Computed values

SevenNet-l3i5 (machine-learned potential) gives CsRbHOCl [P1] a ΔH_f of -1.56 eV/atom.

DFT (PBEsol) predicts that BeGeN2 [I-42d] has an incompressibility of 202 GPa.

PET-OMAD-S (machine-learned potential) gives SrMgAg2Ga2 [P-3m1] (remark: without LO-TO splitting) a maximum zone-center phonon frequency (no LO-TO splitting) of 215 cm^-1.

DFT (PBEsol) predicts that ordered GaP₀.₂As₀.₂Sb₀.₆ [R3m, No. 160] (+1.5% uniaxial strain along [11-20]) has a mean atomic volume of 25.8 Å³ per atom.

SevenNet-l3i5 (machine-learned potential) predicts that NbRuNiAl [I4̄m2, No. 119] has a mean atomic volume of 14.3 Å³ per atom.

PET-OMAD-S (machine-learned potential) gives Pt₂AgGa [P4/mmm, No. 123] a mean atomic volume of 15.1 Å³ per atom.

rVV10 gives Re2S3Te [Pm] an incompressibility of 51 GPa.

HSE06 hybrid DFT gives B₃N₂P [Imm2, No. 44] (-0.5% biaxial strain in the (100) plane) a calculated bandgap energy of 1.71 eV.

Stillinger-Weber (force field) predicts that Cd6SSe2Te3 [P3m1] has a mean atomic volume of 30.2 Å³ per atom.

r2SCAN meta-GGA gives Ba3P2O8 [R-3m] a wavenumber of the lowest-lying optical phonon at the Brillouin zone centre (negative if imaginary) of 66.87 cm^-1, a relative permittivity ε_r (electronic contribution, averaged over directions) of 3.111, a directionally averaged long-wavelength refractive index of 1.764 and a birefringence Δn (n_e − n_o) of -0.006. Experiment gives it a refractive index of 1.645 (at 589 nm, greatest principal value).

HSEsol gives cubic Sr2Si [Fm-3m] (-1.6% biaxial strain in the (001) plane) a calculated lowest direct bandgap of 0.598 eV.

PET-OMat-S (machine-learned potential) predicts that Cr₅Ta [P6/mmm, No. 191] has a mean atomic volume of 13.3 Å³ per atom.

DFT (PBEsol) predicts that TiNi₅ [Cmmm, No. 65] has a θ_D^el of 496.9 K.

r2SCAN meta-GGA predicts that NaCl-type YSb has an incompressibility of 64 GPa. Experimentally, it has a bulk modulus of 58 GPa (synchrotron powder X-ray diffraction under pressure).

r2SCAN meta-GGA gives BaPdInAl [R3m] a N(E) within ~0.2 eV of E_F of 0.845 states/eV per atom, an average band velocity magnitude at E_F of 3.872 10⁵ m/s, an unscreened plasma energy averaged over polarisation directions of 4.308 eV, an in-plane Drude plasma frequency of 4.953 eV, a Drude plasma energy ħω_p along the c axis of 2.570 eV and a product of resistivity and electron mean free path, averaged over directions of 14.94 10⁻¹⁶ Ω m².

r2SCAN meta-GGA gives MgAl₂O₄ [Imma, No. 74] a relative energy vs. the Fd3̄m polymorph of 39.02 meV per atom.

DFT (PBEsol) predicts that Au (+3% biaxial strain in the (111) plane) has an electron-phonon resistivity at 300 K of 2.7 μΩ·cm. When unstrained Au (fcc, Fm-3m) is measured, the resistivity is 2.2 μΩ cm (293 K).

PET-MAD-S 1.6 (machine-learned potential) predicts that orthorhombic TiPd martensite (+2.4% biaxial strain in the (100) plane) has a mean atomic volume of 15.8 Å³ per atom. In the lab, unstrained TiPd (Pm-3m) shows a volume of 16.08 Å³/atom (diffraction).

DD-r²SCANH predicts that rhombohedral Al₄C₃ (-1.5% biaxial strain in the (11-20) plane) has a calculated lowest direct bandgap of 3.098 eV.

r2SCAN meta-GGA predicts that Ta4Nb7Mo [I4/mmm] has a mean atomic volume of 17.8 Å³ per atom.

DFT (PBEsol) gives Pd3LiAg2O6 [P2/m] a wavenumber of the lowest-lying optical phonon at the Brillouin zone centre (negative if imaginary) of 98.72 cm^-1.

PBEsol+DMFT gives CaNi4S8 [R-3m] a maximum long-time d-shell magnetic moment in the paramagnetic phase of 0.513 μB, a max. d-shell μ_inst of 1.142 μB and an effective mass enhancement of 1.352.

DFT (PBEsol) gives BaMg₂O₃ [Immm, No. 71] (-1.5% biaxial strain in the (010) plane) a distance from Mg to its farthest first-shell neighbor of 2.127 Å and a relative change in the (010) interplanar spacing of 1.123 %.

DFT (PBEsol) gives ordered Na₂AuP₀.₅As₀.₅ [Amm2, No. 38] a calculated bandgap energy of 0.26 eV.